Q: What does r2SCAN, with HSE06's ε∞ give for CuMoO4 (copper(II) molybdate) in #8?
A: The εs is 12.6.

Task: estimate the r2SCAN result for the Fe3Ni (110) surface in #223.
Answer: E_surf 2.43 J/m2

Task: estimate the anisotropic Eliashberg theory in r2SCAN result for Pd4BH2 in #65.
Answer: superconducting transition temperature from anisotropic Eliashberg theory with the r2SCAN functional 0.2 K

Task: estimate the HSE06 result for BaLa2O4 in #227.
Answer: computed smallest valence-to-conduction band separation at the same k-point 4.86 eV, D_calc 5.56 g/cm³ and decomposition energy (negative if stable) -2 meV per atom

Task: estimate the r2SCAN result for Be4SnAs11 in C2/m.
Answer: magnetization M 0.00 μB per atom

Task: estimate the r2SCAN result for bixbyite indium sesquioxide in #206 (remark: without LO-TO splitting).
Answer: highest Γ-point phonon frequency 620 cm^-1
As measured, it has a highest zone-centre phonon of 636 cm⁻¹ (at 10 K, by Raman spectroscopy, on a single crystal).

Q: What does r2SCAN+U give for MgNiO2 in #131?
A: The phonon mean free path at 50% cumulative lattice thermal conductivity at 300 K (BTE, r2SCAN+U) is 388.2 nm and the Γ_4ph/Γ_total of heat-carrying phonons at 300 K (r2SCAN+U, BTE) is 4.1 %.

Q: What does r2SCAN give for Al2SiCN2 in #36?
A: The magnetization M is 0.00 μB per atom.

Q: What does PBEsol give for the (110) surface of Tc5Si3 in I4/mcm?
A: The electron work function is 4.85 eV.

Task: estimate the HSE06+D3 result for BaCdS2 in R-3m.
Answer: computed bandgap energy 3.08 eV

Task: estimate the r2SCAN, with independent particles result for RuBe3 in #59.
Answer: extinction coefficient k of the film at 193 nm 1.93, 193 nm refractive index (RI) of the film 1.63 and thickness for OD 3 at 193 nm 56 nm

Q: What does r2SCAN+rVV10 give for Mg2HgTe3 in Cc?
A: The enthalpy of formation is -0.73 eV/atom.

Q: What does r2SCAN give for Ni2ZnAl in #225?
A: The enthalpy of formation is -0.46 eV/atom.

Q: What does r2SCAN for the defects, against the other code's G0W0 band edges give for Li2MgNb4O8 in P2/m?
A: The p-type pinning level above the G0W0 valence band edge is 0.35 eV and the n-type dopability limit EC − EF (EC from one-shot GW) is 1.23 eV.

Q: What does r2SCAN+rVV10 give for Au2Sn in #164?
A: The a-axis plasma frequency is 8.88 eV, the b-axis plasma energy ħω_p is 8.88 eV, the c-axis plasma frequency is 8.34 eV and the maximum plasma frequency over all directions is 8.88 eV.

Task: estimate the r2SCAN+rVV10 result for Ba4Pd3Cu3 in #160.
Answer: G 10 GPa and E 26 GPa

Q: What does r2SCAN+rVV10 give for the CdGeS2 (11-26) surface in #166?
A: The E_surf is 0.43 J/m2.

Task: estimate the r2SCAN result for ordered inverse spinel magnesium orthostannate in #91.
Answer: D_calc 4.76 g/cm³, decomposition energy (negative if stable) -11 meV per atom and atomisation energy per atom 5.09 eV/atom
As measured, Mg2SnO4 (Fd-3m) has a density of 4.74 g/cm³.

Task: estimate the r2SCAN result for Al3VO7 in #160.
Answer: magnetization M 0.00 μB per atom

Q: What does r2SCAN give for Y3Zr9Pt9Au3Sb16 in #160?
A: The bulk modulus is 85 GPa.

Task: estimate the r2SCAN+rVV10 result for MgIn2Te4 in I-4.
Answer: cell volume per atom 35.2 Å³/atom

Q: What does HSEsol give for AgIn3Sb2Te2 in P-4m2?
A: The enthalpy of formation is -0.28 eV/atom.

Q: What does r2SCAN give for Zn2Be11S12 in #5?
A: The bulk modulus is 78 GPa.

Task: estimate the r2SCAN result for the Sc3ON (10-14) surface in #148.
Answer: E_surf 1.44 J/m2

Q: What does r2SCAN give for PtTiO4 in #65?
A: The D_calc is 7.96 g/cm³, the decomposition energy (negative if stable) is 14 meV per atom and the atomisation energy per atom is 5.58 eV/atom.

Task: estimate the r2SCAN result for the NdMnB4 (210) surface in #55.
Answer: electron work function 3.57 eV

Q: What does r2SCAN give for CaTa2O6 (calcium metatantalate) in #162?
A: The enthalpy of formation is -3.24 eV/atom.

Task: estimate the PBEsol result for V2Cr2SiB6 in #65.
Answer: logarithmic average phonon frequency ω_log 42.2 meV and twice the first moment of the Eliashberg function α²F(ω) 639 meV²

Q: What does r2SCAN give for CoTi2NbS6 in #148?
A: The enthalpy of formation is -1.30 eV/atom.

Task: estimate the r2SCAN result for CsBi3Ge2As6O24 in #147.
Answer: cell volume per atom 12.8 Å³/atom

Task: estimate the r2SCAN result for Cu2BN in #164.
Answer: G 57 GPa and E 141 GPa

Q: What does r2SCAN give for BaAu2SnTe4 in #23?
A: The magnetization M is 0.00 μB per atom.